Simulation summary

| formula | symmetry | case | theory | remark | total magnetic moment per atom [Bohr magnetons per atom] | expt. |
|---|---|---|---|---|---|---|
| NiGaO₃ | P6₃/mmc | ε_biax = -1% in the (112̄0) plane | HSEsol | - | 0.20 | - |
| RbCrF6 | R-3 | -2.4% biaxial strain in the (0001) plane | DFT (PBEsol) | - | 0.12 | - |
| CoMo3 | Immm | +1% uniaxial strain along [001] | LDA+SOC | - | 0.29 | - |
| LiOsF₆ | P312 | - | DD-PBE0 | - | 0.38 | - |
| TiVRhGa | F4̄3m | - | DFT (LDA) | - | 0.72 | - |
| Fe2P | I4/mcm | - | hybrid DFT (HSE06) | - | 1.93 | Fe2P (hexagonal Fe2P type, P-62m): saturation moment per atom = 0.9567 μB (magnetisation) |
| CsAuMnTe₂ | Cmme | - | r2SCANh | not the ground state | 1.00 | - |
| HfCo2Au | P4/mmm | - | DFT (LDA) | - | 0.21 | - |
| CuCl₃ | C2/m | uniaxial strain ε = -2.4% along [001] | HISS | - | 0.00 | - |
| TaFe₃Ni₂ | Fmm2 | - | DFT (PBEsol) | - | 1.20 | - |
| Ba₂CrNbS₄O₂ | I4/mmm | - | DFT (PBEsol) | not the ground state | 0.28 | - |
| MnPd₅ | Cmmm | - | hybrid DFT (HSE06) | - | 1.01 | - |